Calculated properties

tetragonal Cu1 In2 Mn1 Pt2 Ti2 (space group P-4m2, no. 115), in the unit cell of Ti2MnPt2CuAl2 | r2SCAN meta-GGA | C33: 325.6 GPa | C44: 141.1 GPa | Poisson's ratio ν_H in the Hill approximation: 0.365 | polycrystalline longitudinal elastic wave velocity v_l: 5.622 km/s | shear sound speed (polycrystalline): 2.589 km/s | Debye temperature (elastic): 360.6 K
rhombohedral ordered AgAl0.5Ga0.5O2 (space group R-3m, no. 166) | GAM | C33: 357.7 GPa | C44: 16.76 GPa | Poisson's ratio ν_H in the Hill approximation: 0.332
hexagonal CoGe (cobalt monogermanide) (space group P6/mmm, no. 191) | DFT (PBEsol) | C33: 358.1 GPa | C44: 95.81 GPa | Poisson's ratio ν_H in the Hill approximation: 0.256 | polycrystalline longitudinal elastic wave velocity v_l: 6.276 km/s | shear sound speed (polycrystalline): 3.595 km/s | Debye temperature (elastic): 501.2 K [experiment: CoGe (P213): Debye temperature = 403 K (calorimetric, T^3 term of the low-temperature heat capacity)]
rhombohedral ordered CuAl0.5Ga0.5O2 (space group R-3m, no. 166) | DFT (PBEsol) | C33: 538.7 GPa | C44: 34.98 GPa | Poisson's ratio ν_H in the Hill approximation: 0.319 | polycrystalline longitudinal elastic wave velocity v_l: 6.861 km/s | shear sound speed (polycrystalline): 3.534 km/s | Debye temperature (elastic): 539.8 K
rhombohedral Cr1 Fr1 S2 (space group R-3m, no. 166) | DFT (PBEsol) | C33: 112.3 GPa | C44: 34.73 GPa | maximum site-projected spin moment: 2.882 μB | Poisson's ratio ν_H in the Hill approximation: 0.245 | polycrystalline longitudinal elastic wave velocity v_l: 4.169 km/s | shear sound speed (polycrystalline): 2.423 km/s
hexagonal Au1 Mg1 Nb1 (space group P6_3/mmc, no. 194) | r2SCAN meta-GGA | C33: 252.0 GPa | C44: 18.35 GPa | Poisson's ratio ν_H in the Hill approximation: 0.388 | polycrystalline longitudinal elastic wave velocity v_l: 4.132 km/s | shear sound speed (polycrystalline): 1.765 km/s | Debye temperature (elastic): 228.8 K
tetragonal Au1 C2 Rb1 (space group P4/mmm, no. 123) | DFT (PBEsol) | C33: 403.3 GPa | C44: 1.11 GPa | Poisson's ratio ν_H in the Hill approximation: 0.292
hexagonal Ca1 Ge1 Zn1 (space group P6_3/mmc, no. 194) | r2SCAN meta-GGA | C33: 67.65 GPa | C44: 38.38 GPa | Poisson's ratio ν_H in the Hill approximation: 0.182 | polycrystalline longitudinal elastic wave velocity v_l: 5.070 km/s | shear sound speed (polycrystalline): 3.160 km/s | Debye temperature (elastic): 372.2 K
tetragonal Ga1 Ru8 (space group I4/mmm, no. 139) | DFT (PBEsol) | C33: 482.0 GPa | C44: 195.2 GPa | Poisson's ratio ν_H in the Hill approximation: 0.273 | polycrystalline longitudinal elastic wave velocity v_l: 6.505 km/s | shear sound speed (polycrystalline): 3.635 km/s | Debye temperature (elastic): 506.0 K
hexagonal ordered Ge1.5Si1.5N4 (space group P-6, no. 174) | GAM | C33: 463.0 GPa | C44: 92.26 GPa | Poisson's ratio ν_H in the Hill approximation: 0.269 | Vickers hardness (empirical model): 16.31 GPa | polycrystalline longitudinal elastic wave velocity v_l: 8.919 km/s | shear sound speed (polycrystalline): 5.017 km/s
tetragonal Ag1 F4 La1 (space group P4/mmm, no. 123) | r2SCAN meta-GGA | C33: 91.62 GPa | C44: 15.11 GPa | Poisson's ratio ν_H in the Hill approximation: 0.352 | polycrystalline longitudinal elastic wave velocity v_l: 4.348 km/s | shear sound speed (polycrystalline): 2.078 km/s | Debye temperature (elastic): 276.9 K
trigonal As1 Cl1 Te1 (space group P3m1, no. 156) | r²SCAN+D3(BJ) | C33: 36.83 GPa | C44: 14.51 GPa | Poisson's ratio ν_H in the Hill approximation: 0.242
Nb2Rh2AlSb (space group I-42d), on the lattice of Nb2Rh2InSb | HSE06 hybrid DFT | C33: 226.4 GPa | C44: 78.43 GPa | Poisson's ratio ν_H in the Hill approximation: 0.288 | polycrystalline longitudinal elastic wave velocity v_l: 5.582 km/s | shear sound speed (polycrystalline): 3.045 km/s | Debye temperature (elastic): 377.5 K
hexagonal C1 Te1 V2 (space group P6_3/mmc, no. 194) | DFT (PBEsol) | C33: 267.9 GPa | C44: 50.44 GPa | Poisson's ratio ν_H in the Hill approximation: 0.315 | polycrystalline longitudinal elastic wave velocity v_l: 5.831 km/s | shear sound speed (polycrystalline): 3.029 km/s | Debye temperature (elastic): 424.9 K
tetragonal ordered Cs0.5Rb0.5LiTe (space group P4mm, no. 99) | DFT-LDA | C33: 31.94 GPa | C44: 6.52 GPa | Poisson's ratio ν_H in the Hill approximation: 0.289 | polycrystalline longitudinal elastic wave velocity v_l: 2.847 km/s | shear sound speed (polycrystalline): 1.552 km/s | Debye temperature (elastic): 163.8 K
hexagonal ZrSe2 (zirconium(IV) selenide) (space group P6_3mc, no. 186) | HSE06+D3(BJ) | C33: 57.20 GPa | C44: 12.17 GPa | Poisson's ratio ν_H in the Hill approximation: 0.244